PBEsol run on Ni1 Si2 Sr1 [R3m] finished: V/N = 19 A^3/atom
MACE-MPA-0 (machine-learned potential) run on Ir2Co5 [R-3m] finished: V/N = 12 A^3/atom
PBEsol run on PuNiC2 [Amm2] finished: V/N = 12 A^3/atom
r2SCAN+rVV10 run on Mg4 Ni1 Rh1 [I422] finished: V/N = 17 A^3/atom
HISS run on Mg2 Ni1 O4 Zn1 [Pm] finished: V/N = 12 A^3/atom
PBEsol run on ordered CoPTe0.75Se0.25 [Pc] finished: V/N = 16 A^3/atom
rVV10 run on ZrSn2Se3Te3 [Cm] finished: V/N = 30 A^3/atom
PBEsol run on Ni1 Sr3 [P6_322] finished: V/N = 39 A^3/atom
PET-OMat-S (machine-learned potential) run on Ti4CuNi [P4/mmm] finished: V/N = 15 A^3/atom
PBEsol run on Co1 In1 Ni1 Sb1 [P2_1] finished: V/N = 15 A^3/atom
PBEsol run on Al1 P2 Pt10 Ti1 [I4/mmm] finished: V/N = 15 A^3/atom
PBEsol run on Cu3 Pd1 [P6_3/mmc] finished: V/N = 12 A^3/atom; vs measured: Cu3 Pd1 (P4/mmm): volume 12.50 Å³/atom (diffraction)
HSE06 run on ordered HfSi0.5Ge0.5O4 [I-4m2] finished: V/N = 11 A^3/atom
PBEsol run on As2 Cs1 Ru2 [I4/mmm] finished: V/N = 23 A^3/atom
MACE-MPA-0 (machine-learned potential) run on Ga1 In1 O4 Sr1 [Imma] finished: V/N = 14 A^3/atom
r2SCAN+D3(BJ) run on rutile TiO2 [P42/mnm] finished: V/N = 10 A^3/atom; vs measured: volume 10.41 Å³/atom (diffraction)